Calculated properties

[PBE] cobalt indium tin sulfide Co3InSnS2 (space group R-3m), neutral S-on-Sn antisite defect, 28-site supercell (remark: doubtful: the moment doesn't fit the electron count, so bands are partly filled on this k-mesh): theoretical gap between filled and empty levels = 0.000 eV
[SevenNet-0 (machine-learned potential)] Ga5Al3N3SbAs4 (space group P3m1) (remark: doubtful: the cell and its end members may not have kept one structure): energy of mixing from Ga5Al3N3As5 and Ga5Al3N3Sb5 in the P3m1 structure = 8.596 meV/atom
[PBEsol] wurtzite-derived zinc silicon nitride, (100) surface, 5.2 Å thick film: theoretical band gap = 2.29 eV
[PBEsol] orthorhombic barium metatitanate: lattice constant a = 3.954 Å, lattice constant b = 5.655 Å, lattice constant c = 5.672 Å; vs experiment: a = 3.983, b = 5.675, c = 5.692 Å (neutron diffraction, on the paper's own axes)
[LDA] Ti4CN (space group I-4m2), (100) surface, 6.2 Å film: density of states within about 0.2 eV of the Fermi level = 0.724 states/eV per atom
[r2SCAN] rock-salt tantalum(IV) carbide, B on the C site, 1 of 16 replaced: density of states within about 0.4 eV of the Fermi level = 0.305 states/eV per atom
[WC] lead metagermanate (PbGeO3) (space group C2/m), neutral H interstitial, 30-atom supercell, referenced to the pure elements (remark: doubtful: it includes the strain energy of another functional's geometry): defect formation energy = -0.01 eV
[LDA] intermetallic TiNi2Al3 (space group P-3m1), (10-10) surface, 4.8 Å thick film (remark: doubtful: it includes the strain energy of another functional's geometry): surface energy = 1.70 J/m2
[PBEsol] Pb3Sn2Se2Te3 (space group Imm2), (010) surface, 12.5 Å thick film: electron affinity = 3.64 eV
[SCAN] willemite-II trisilicon tetranitride: theoretical widest gap near the Fermi level = 4.638 eV, theoretical gap between filled and empty levels = 4.638 eV; vs experiment: Si3N4 (amorphous): band gap 5.0 eV (298 K)
[r2SCAN] orthorhombic lanthanum dititanate (space group Cmc2_1): lattice constant a = 3.909 Å, lattice constant b = 25.59 Å, lattice constant c = 5.579 Å
[RPBE] magnesium metagermanate ilmenite, (10-11) surface, 8.2 Å thick film: electron affinity = 3.83 eV
[PBEsol] intermetallic Ti2TaMo3 (space group Cmmm): bulk modulus = 204 GPa
[PBE] Ti2AlN MAX phase: lattice constant a = 2.995 Å, lattice constant c = 13.63 Å; vs experiment: a = 2.991, c = 13.619 Å (H phase)
[HSE06@PBE] lithium iodide (LiI), film, in (110) orientation,, thickness ≈ 11 Å, H substituted for the outermost I: ionization energy = 4.70 eV
[PBE] nickel disulphide (NiS2) (space group Pnma), (001) surface, 11.1 Å thick film: work function = 5.14 eV
[HSE06@PBE] bismuth(I) iodide (BiI) (space group P-1): theoretical widest gap near the Fermi level = 0.905 eV, theoretical gap between filled and empty levels = 0.905 eV; vs experiment: BiI (C2/m): band gap 0.09 eV (ARPES)
[PBEsol] nickel trialuminide (NiAl3) (space group R-3m), (11-20) surface, 8.4 Å thick film: work function = 4.22 eV
[LAK] CGeSi6 (space group P3m1), Sb on the Ge site, 1 of 4 replaced: density of states within about 0.4 eV of the Fermi level = 0.089 states/eV per atom
[PET-OMAD-S (machine-learned potential)] intermetallic PtCuAl4 (space group I422), (100) surface, 9.1 Å thick film: surface energy = 1.47 J/m2
[r2SCAN] sodium thallium gallium telluride NaTlGa2Te4 (space group I422): transverse speed of sound in a polycrystal = 1.536 km/s, elastic Debye temperature = 163.1 K
[SevenNet-l3i5 (machine-learned potential)] ordered Ga0.75Al0.25P (space group I-42m): energy of formation = -0.48 eV/atom
[r²SCAN+rVV10] Ge2Sc2Se5 (space group P-3m1), freestanding sheet, 2-layer stack: electron affinity = 4.92 eV
[PBEsol] Hf5CN4 (space group R-3m) (remark: doubtful): density of states within about 0.4 eV of the Fermi level = 0.256 states/eV per atom